- Cu2MgSiSe4 (Pmn21): HSE calculated E$_g$^dir 2.11 eV, crystallographic density D$_x$ 4.61 g/cm^3, decomposition energy (negative if stable) -16 meV/atom; vs experimental value: density = 4.676 g/cm³ (orthorhombic, single crystal, calculated from X-ray cell)
- tetragonal CdZnTe$_2$ (I$\bar{4}$2d, No. 122): r²SCANh calculated E$_g$^dir 1.94 eV, crystallographic density D$_x$ 5.68 g/cm^3, decomposition energy (negative if stable) 5 meV/atom
- B2 CsI: HSE calculated E$_g$^dir 4.89 eV; vs experimental value: band gap = 6.4 eV
- monoclinic Y2O3 (C2/m): HSE calculated E$_g$^dir 5.82 eV; vs experimental value: Y2O3 (cubic, Ia-3): band gap = 5.6 eV
- trigonal K$_2$LiMnH$_6$ (P$\bar{3}$m1, No. 164): HSE calculated E$_g$^dir 2.87 eV
- tetragonal AgGa$_2$AsSe$_2$ (I$\bar{4}$m2, No. 119): HSE calculated E$_g$^dir 0.92 eV
- monoclinic SrMn$_4$O$_8$ (P2$_1$/c, No. 14): HSE calculated E$_g$^dir 3.18 eV, crystallographic density D$_x$ 4.74 g/cm^3, decomposition energy (negative if stable) -11 meV/atom
- Rb2TeSe4 (C2/m): HSE calculated E$_g$^dir 1.79 eV, calculated band gap with SOC 1.63 eV
- monoclinic Tl$_4$GeS$_4$ (Cc, No. 9): HSE calculated E$_g$^dir 2.66 eV
- MnRh2O4 (Fd-3m): r²SCAN+U calculated E$_g$^dir 1.31 eV, calculated band gap with SOC 1.28 eV
- trigonal Y$_6$MgSi$_2$S$_{14}$ (P3, No. 143): HSE calculated E$_g$^dir 3.17 eV; vs experimental value: Y6MgSi2S14 (hexagonal, P63): band gap = 2.26 eV
- tetragonal K$_2$PdF$_5$ (P4/mmm, No. 123): HSE calculated E$_g$^dir 2.88 eV
- BiGaO4 (Cmmm): HSE calculated E$_g$^dir 1.09 eV, calculated band gap with SOC 1.14 eV, crystallographic density D$_x$ 8.156 g/cm^3, decomposition energy (negative if stable) 124 meV/atom
- orthorhombic ScHBr$_2$ (Immm, No. 71): HSE calculated E$_g$^dir 3.61 eV
- chalcopyrite ZnGeN$_2$: HSE calculated E$_g$^dir 2.96 eV; vs experimental value: ZnGeN2 (Pna21): band gap = 3.2 eV (powder, diffuse reflectance at room temperature)
- orthorhombic SrYScTe$_4$ (Pnma, No. 62): HSE calculated E$_g$^dir 1.23 eV
- orthorhombic NaSCN (Pnma, No. 62): HSE calculated E$_g$^dir 5.46 eV
- Ga2Te2Se (Imm2): HSE calculated E$_g$^dir 1.98 eV; vs experimental value: Ga2Te2Se (defect zincblende, vacancies without long-range order, F-43m): band gap = 1.27 eV (optical transmission and reflectance)
- Na4P2S6 (C2/m): HSE calculated E$_g$^dir 4.19 eV
- AgZn3GaS5 (C2221): HSE calculated E$_g$^dir 2.78 eV
- orthorhombic Ag$_2$SnTeS$_2$ (Cmc2$_1$, No. 36): HSE calculated E$_g$^dir 1.10 eV, calculated band gap with SOC 1.05 eV
- rhombohedral TlTmTe$_2$ (R$\bar{3}$m, No. 166): HSEsol (remark: 4f levels left out) calculated E$_g$^dir 1.94 eV, calculated band gap with SOC 0.69 eV
- orthorhombic Mn$_2$SbO$_2$(AsO$_4$) (Pnma, No. 62): HSE calculated E$_g$^dir 3.64 eV, crystallographic density D$_x$ 4.78 g/cm^3
- rhombohedral Mg$_2$SeS (R$\bar{3}$m, No. 166): HSE calculated E$_g$^dir 3.74 eV
- monoclinic Ca$_4$HgO$_5$ (C2/m, No. 12): HSE calculated E$_g$^dir 3.29 eV
- orthorhombic MgV$_2$O$_5$ (Pmmn, No. 59): r²SCAN+U calculated E$_g$^dir 1.92 eV
- SrCa4O5 (C2/m): r²SCANh calculated E$_g$^dir 5.24 eV, crystallographic density D$_x$ 3.78 g/cm^3, decomposition energy (negative if stable) 20 meV/atom
- Gd$_2$Zr$_2$O$_7$ pyrochlore: HSE calculated E$_g$^dir 4.71 eV
- tetragonal CsLiZnO$_2$ (I$\bar{4}$m2, No. 119): HSE calculated E$_g$^dir 4.20 eV, calculated band gap with SOC 4.14 eV
- perovskite KZnF$_3$ (Pm$\bar{3}$m, No. 221): HSE calculated E$_g$^dir 8.07 eV
- tetragonal Cs$_4$InI$_5$ (I4, No. 79): HSE calculated E$_g$^dir 3.69 eV, calculated band gap with SOC 3.58 eV
- chalcopyrite CuBSe$_2$: HSE calculated E$_g$^dir 2.39 eV, calculated band gap with SOC 2.35 eV